We ran HSE06 hybrid DFT on Al3Co(10-10) surface [P-3m1, No. 164] (film 14.6 angstroms in thickness) (remark: doubtful: it includes the strain energy of another functional's geometry) and found that its γ_surf is 0.7 J m⁻².

When a neutral Si-on-Ni antisite in Ca3Ni4Si4 [I-43m] (33-atom cell) is calculated with rMS-RPBEl, the density of states within about 0.4 eV of the Fermi energy is 0.448 states/eV per atom.

When an isolated sheet of NbTeSeI2 [C2/m, No. 12] (2-layer stack) is calculated with TASK, the E_vac − E_VBM is 4.9 eV.

We ran r2SCAN meta-GGA on Al3Rh(11-20) surface [P63/mmc, No. 194] (film 8.5 angstroms in thickness) and found that its nearest-neighbor distance averaged over all atoms is 2.479 Å, its distance between the top and bottom atomic planes of the slab is 6.587 Å and its smallest interatomic separation is 2.369 Å.

When GeBi4Te7 [P-3m1] is calculated with r2SCAN+rVV10, the lattice parameter along the a axis is 4.360 Å and the unit cell dimension c is 24.42 Å. When GeBi4Te7 (P-3m1) is measured, a = 4.348, c = 23.92 Å.

When Au2Pd2V(110) surface [I4/mmm, No. 139] (film 5.9 angstroms in thickness) is calculated with HSE06 hybrid DFT, the calculated band gap is 0.0 eV.

When a La substitutional on Ba in YBaB12 [Fm-3m, No. 225] (1 of 4 replaced) is calculated with OFR2, the density of states within about 0.4 eV of the Fermi energy is 0.097 states/eV per atom.

When Fe2Y5(100) surface [C2/c, No. 15] (film 7.7 angstroms in thickness) is calculated with DFT (PBEsol), the γ_surf is 1.2 J m⁻².

When a neutral missing As atom (site 2 of 2) in Al5As3Se3 [Pm, No. 6] (pure-element reservoirs, 33-atom supercell) is calculated with r2SCAN meta-GGA, the formation enthalpy is 4.5 eV.

When TiSrBa5O8 [Immm, No. 71] is calculated with DFT (PBEsol), the enthalpy of formation is -2.8 eV/atom.

When Fe2K6O5 [Cm, No. 8] is calculated with HSE06 hybrid DFT, the lattice parameter along the a axis is 6.871 Å, the b lattice parameter is 11.47 Å and the unit cell dimension c is 6.690 Å.

We ran r2SCAN+rVV10+SOC on Bi2GaZr3Hf3(10-10) surface [P-62m, No. 189] (film 19.7 angstroms in thickness) and found that its calculated band gap is 0.0 eV.

When triclinic CuWO4 [P-1] is calculated with revM11 (remark: not the ground state; doubtful), the calculated maximum bandgap in the neighbourhood of the Fermi energy is 8.340 eV. In the lab, CuWO4 (P-1) shows a band gap of 2.3 eV (triclinic, wolframite-related, 300 K, optical absorption).

We ran r2SCAN meta-GGA on Ni2Sc2Si(100) surface [Immm, No. 71] (film 3.9 angstroms in thickness) and found that its γ_surf is 1.9 J m⁻².

We ran r2SCAN meta-GGA on Pb3MgS3Se [Cm, No. 8] and found that its V/N is 25 Å3/atom.

When Rb substituting for K (next to 6 Br) in K5HBr4 [I4/mmm] (1 in 15) is calculated with revPBE0, the calculated maximum bandgap in the neighbourhood of the Fermi energy is 5.049 eV and the calculated E_gap (HOMO-LUMO) is 5.049 eV.

When Co6CuAg [Pmm2] is calculated with EAM (force field), the G_H is 49.99 GPa, the modulus of elasticity (Hill average) is 135.4 GPa, the Γ-point frequency of the computational cell's topmost phonon branch is 290.0 cm⁻¹, the ΔH_mix relative to Co3Ag (Pmmn) and Co3Cu (Pmmn) is 15.45 meV per atom, the VRH Poisson's ratio is 0.355 and the longitudinal wave velocity of the polycrystalline aggregate is 4.959 km s⁻¹.

We ran mTASK on an isolated sheet of Si2Te2I [P-1, No. 2] (1-layer slab) and found that its electron affinity χ is 2.6 eV.

We ran r2SCAN meta-GGA on Ta substituting for Sc in Sc2RhGa8 [Cmmm] (1 in 6) and found that its substitutional energy is 2.0 eV.

When KMgAgSe2 [P2/c] is calculated with DFT (PBEsol), the density ρ is 4.091 g/cm³, the nearest-neighbor distance averaged over all atoms is 2.672 Å, the lattice parameter along the a axis is 7.555 Å, the b lattice parameter is 6.030 Å, the unit cell dimension c is 6.282 Å and the cell angle beta (conventional cell) is 110.9 °.

When Pd7Mo(100) surface [I4/mmm, No. 139] (film 9.7 angstroms in thickness) is calculated with r2SCAN meta-GGA, the γ_surf is 1.9 J m⁻².

We ran rev-vdW-DF2 on a neutral missing Ag atom in Al7AgLa2 [P4mm, No. 99] (40-atom host supercell) and found that its density of states within about 0.4 eV of the Fermi energy is 0.384 states/eV per atom.

When ordered Cs2MgSn0.5Si0.5 [Amm2, No. 38] is calculated with PET-OMat-S (machine-learned potential), the enthalpy of formation is 0.0 eV/atom.

When NbTiHfN3(11-20) surface [P3m1, No. 156] (film 9.3 angstroms in thickness) is calculated with r2SCAN+SOC, the density of states within about 0.2 eV of the Fermi energy is 0.451 states/eV per atom.

We ran rMS-RPBEl on the (11-20) surface of AgCu [R-3m] (4.1 Å film) and found that its density of states within about 0.2 eV of the Fermi energy is 0.298 states/eV per atom.

When a Mn substitutional on Cu (site 6 of 7) in Cu7Ni5 [P3m1, No. 156] (14.3% Mn-doped) is calculated with HISS (remark: doubtful: the cell isn't fully relaxed), the density of states within about 0.4 eV of the Fermi energy is 0.280 states/eV per atom, the spin polarisation of the electronic states near the Fermi level is -22.87 %, the total spin moment per cell is 9.216 μ_B and the largest atomic spin magnetic moment is 4.185 μ_B.

We ran SevenNet-0 (machine-learned potential) on Pb substituting for Ti (site 2 of 4) in Ti4CrCN4 [R3m] (1 in 16) and found that its substitutional energy is 7.1 eV.

When CdCaI4 [C2/m, No. 12] is calculated with PET-OMAD-S+D3(BJ) (machine-learned potential), the B_0 is 20 GPa.

When AlCuMg2 [P63/mmc, No. 194] is calculated with r2SCAN-L, the density of states within about 0.2 eV of the Fermi energy is 0.260 states/eV per atom.

We ran r2SCAN meta-GGA on a Ta substitutional on Pt in L12-ordered Pt3Co (1 of 24 replaced) and found that its lattice parameter along the a axis is 3.876 Å, its average distance from the dopant site to its 12 nearest neighbors is 2.727 Å and its volumetric strain based on volume per atom is 0.438 %.

When RhLaGeO(100) surface [P4/nmm, No. 129] (film 4.1 angstroms in thickness) is calculated with WC (remark: doubtful: it includes the strain energy of another functional's geometry), the γ_surf is 1.3 J m⁻².

When TiNiSi-type AlPdY is calculated with r2SCAN meta-GGA, the enthalpy of formation is -0.9 eV/atom.